DFT results

Crystal  Symmetry  System  Theory  Remark  Result  observed
ordered Hf0.5Ti0.5Rh3In2  Amm2  -  r²SCAN  -  longest distance from Rh to its first shell of neighbours 3.429 Å  -
In3Pu  Pm-3m  -  GGA-PBEsol  -  formation energy -0.38 eV per atom  -
Hf3BN2  Immm  -  GGA-PBEsol  -  formation energy -1.58 eV per atom  -
Sr2NiCuP2  P-6m2  -  LAK  doubtful: it includes the strain energy of another functional's geometry  formation energy -0.88 eV per atom  -
MnLaGe  P4/nmm  -2% [001] uniaxial strain  r2SCAN+SOC  -  density of states within about 0.2 eV of the Fermi level 0.860 states/eV per atom; largest spin moment on one atom 3.532 μB; largest orbital moment on one atom, in size 0.003 μB  unstrained MnLaGe (P4/nmm): ordered moment = 3.58 μB (for Mn, 2 K, neutron powder diffraction)
C6H16Ga2Cl4N2  P-1  on the lattice of C6H16Al2Cl4N2  r2SCAN+D3(BJ)  -  mean electron effective mass 1.66 electron masses  -
Zn2SnCuO4  Pmm2  -  MACE-MPA-0 (machine-learned potential)  -  formation energy -1.18 eV per atom  -
SnFeCa  P4/nmm  -  LDA  doubtful: it relaxed to a cell whose proportions differ from the given one's by over 8%  net magnetic moment 0.00 μB per atom  -